| Formula | Space group | Case | Theory | Remark | Top optical phonon [cm-1] | expt. |
|---|---|---|---|---|---|---|
| S₂Zr | - | nanosheet | PBEsol | without LO-TO splitting | 342 | - |
| wurtzite CdTe | - | - | PET-MAD-S 1.6 (machine-learned potential) | without LO-TO splitting | 142 | CdTe (F-43m): highest zone-centre phonon = 141 cm⁻¹ (Raman scattering) |
| FeMnNi₂ | F-43m | - | MACE-MPA-0 (machine-learned potential) | not the ground state; without LO-TO splitting | 223 | - |
| O₃SnZn | C2/m | - | MACE-MPA-0+D3(BJ) (machine-learned potential) | without LO-TO splitting | 646 | - |
| InN₂Y | Cmmm | - | PET-OMat-S (machine-learned potential) | without LO-TO splitting | 527 | - |
| GeMgN₂ | R-3m | - | PBE | without LO-TO splitting | 919 | - |
| MoTe₂ | - | nanosheet, biaxially strained in plane by +1.2% | LDA | without LO-TO splitting | 298 | - |
| InAlAsSb | R3m | on the lattice of GaAlAsSb | PET-OMAD-S (machine-learned potential) | without LO-TO splitting | 383 | - |
| HfN₃Nb₂ | P4/mmm | - | PET-OMAD-S (machine-learned potential) | without LO-TO splitting | 628 | - |
| wurtzite AlAs | P6₃mc | - | PBEsol+D3(BJ) | without LO-TO splitting | 370 | AlAs (zinc blende, F-43m): highest zone-centre phonon = 363 cm⁻¹ (Raman) |
| Mg2CdZnS4 | Pm | - | PET-OMat-S (machine-learned potential) | without LO-TO splitting | 343 | - |
| Bi2S3 | R-3m | +1.5% biaxial strain in the (0001) plane, other dimensions held | optB88-vdW | without LO-TO splitting | 242 | - |
| Al₂Ru | I4/mmm | at 12 GPa | PBEsol | without LO-TO splitting | 490 | - |
| K₂NbO₆Sb | P4/mmm | - | PET-OMat-S (machine-learned potential) | without LO-TO splitting | 740 | - |
| InLi₃N₂ | I4₁/amd | - | PET-OMat-S+D3(BJ) (machine-learned potential) | without LO-TO splitting | 948 | - |
| WMoO6 | P4mm | - | PBEsol | without LO-TO splitting | 1015 | - |
| N₄Zr₃ | Fd-3m | - | PBEsol | without LO-TO splitting | 776 | - |
| GaSe | C2/m | - | PET-MAD-S 1.6+D3(BJ) (machine-learned potential) | without LO-TO splitting | 312 | GaSe (ε, P-6m2): highest zone-centre phonon = 308 cm⁻¹ (298 K, A1' mode, Raman) |
| ordered Mg₀.₆₂₅Zn₀.₃₇₅S₀.₈₇₅Se₀.₁₂₅ | P3m1 | - | PET-OMat-S (machine-learned potential) | without LO-TO splitting | 393 | - |
| Li₂N₂Sn | P-3m1 | - | PBE | without LO-TO splitting | 557 | - |
| RbSe4I | F-43m | - | RPBE | without LO-TO splitting | 172 | - |
| Sc3AlN4 | P4/mmm | -1.2% uniaxial strain along [110] | PET-OMAD-S+D3(BJ) (machine-learned potential) | without LO-TO splitting | 770 | - |
| ordered Ga₀.₇₅Al₀.₂₅N | P3m1 | (0001) biaxial strain, ε = +2% | PET-MAD-S 1.6 (machine-learned potential) | without LO-TO splitting | 754 | - |
| SbScSeTe₂ | - | nanosheet, at the lattice parameters of AsSbSeTe₂ | MACE-MPA-0 (machine-learned potential) | without LO-TO splitting | 229 | - |
| zinc-blende CHf | - | uniaxially strained by +2.4% along [111] | SevenNet-l3i5+D3(BJ) (machine-learned potential) | without LO-TO splitting | 482 | - |
| MoO₆Te | Pmm2 | - | PET-OMat-S (machine-learned potential) | without LO-TO splitting | 848 | - |
| ordered Hf₀.₅Zr₀.₅O₂ | P-4m2 | (001) biaxial strain, ε = +1% | PBEsol | without LO-TO splitting | 646 | - |
| ordered Hf₀.₅Ti₀.₅N | P-3m1 | - | PET-OMat-S (machine-learned potential) | without LO-TO splitting | 507 | - |
| MoS₄Sn | P-6m2 | (0001) biaxial strain, ε = -0.75% | PBE+D3(BJ) | without LO-TO splitting | 431 | - |
| Sb₂Se₂Te | - | nanosheet, biaxially strained in plane by +3% | rev-vdW-DF2 | without LO-TO splitting | 179 | - |
| HfN₈Si₅ | I-4 | - | PBE | without LO-TO splitting | 936 | - |
| O₆Pb₂ScTa | Amm2 | uniaxially strained by -1% along [001] | MACE-MPA-0 (machine-learned potential) | without LO-TO splitting | 707 | unstrained O6Pb2ScTa (Fm-3m): highest zone-centre phonon = 823 cm⁻¹ (single crystal, Raman scattering) |